Simulation summary

C49 titanium disilicide [Cmcm, orthorhombic], (001) slab, film thickness 8.9 Å; LDA (remark: doubtful: it includes the strain energy of another functional's geometry); surface energy: 1.95 J/m2
Ti4Ni3PtSi4 [P-43m, cubic]; PBE (remark: doubtful); hole mass (harmonic mean over directions): 0.923 m_e
face-centered cubic gold, (001) slab, film thickness 4.2 Å; PBEsol; work function: 5.45 eV; vs experiment: work function = 5.47 eV (fcc, single crystal, (001) face)
CoCuTe4 [P21/c, monoclinic], (001) slab, film thickness 9.5 Å; PBEsol; density of states within about 0.2 eV of the Fermi level: 0.680 states/eV per atom
BaZnAsF [P4/nmm, tetragonal], V_Ba^0 defect, supercell size: 32 atoms, reference: pure elements; r2SCAN (remark: doubtful); formation energy: 5.77 eV
wurtzite indium phosphide, Ge_P defect, 25% Ge-doped; PBE (remark: doubtful); net spin moment of the cell: 0.182 μB; largest spin moment on one atom: 0.064 μB
Cs2CuNbSe4 [Fddd, orthorhombic]; PBEsol; calculated smallest direct gap: 2.039 eV
ordered Ga0.5Al1.5O3 [R3, rhombohedral]; PBE0; calculated band gap: 7.13 eV; vs experiment: Ga0.5Al1.5O3 (alloy, R-3c): band gap = 7.88 eV (film, XPS energy-loss onset)